Calculated properties

Formula	Space group	Case	Functional	Remark	Result	expt.
Al₆PAs₅	Pm, #6	neutral arsenic on the aluminum site (site 5 of 6), supercell of 24 atoms	DFT-r2SCAN	-	average outward relaxation of the first-neighbor shell around the defect 0.122 Å; maximum atomic displacement in the host lattice 0.146 Å	-
akimotoite (MgSiO3)	R-3	-	DFT-PBEsol	-	unit cell dimension a 4.748 Å; c-axis length 13.58 Å	a = 4.722, c = 13.56 Å (ilmenite, hexagonal setting, powder X-ray diffraction)
zinc-blende hafnium carbide	-	(110) face, slab thickness = 7.1 Å	DFT (LDA)	-	valence band maximum below the vacuum level 3.65 eV	-
SnSiO₄	Cmmm, #65	neutral oxygen vacancy (4-fold site), supercell of 24 atoms	DFT-PBEsol	-	average outward relaxation of the first-neighbor shell around the defect -0.216 Å; maximum atomic displacement in the host lattice 0.824 Å	-
Bi2O2Se	I4/mmm	neutral Se-on-Bi antisite, 25-atom cell	DFT-PBEsol	doubtful	net spin magnetization integrated over the cell 0.403 μ_B; maximum local spin moment 0.128 μ_B	-
FePd	P63/mmc	-	DFT-PBEsol	-	DOS within ~0.2 eV of E_F 0.796 states/eV per atom; mean Fermi speed 3.616 10⁵ m/s; spin polarization around the Fermi energy -63.15 %; maximum local spin moment 2.823 μ_B; modulus of rigidity (Hill average) 79.88 GPa; VRH Young's modulus 210.2 GPa	FePd (CuAu type, P4/mmm): ordered moment = 2.9 μB (for Fe, ordered state)
Sb₄Se₃Te₃	C2/m, #12	(010) face, slab thickness = 6.2 Å	DFT-PBEsol	-	vacuum work function 4.78 eV	-
Co₃NiGeSi₃	R3, #146	gallium incorporated on the germanium sublattice, 1 out of 4	optB86b-vdW	doubtful: it includes the strain energy of another functional's geometry	substitution energy E_sub -0.64 eV	-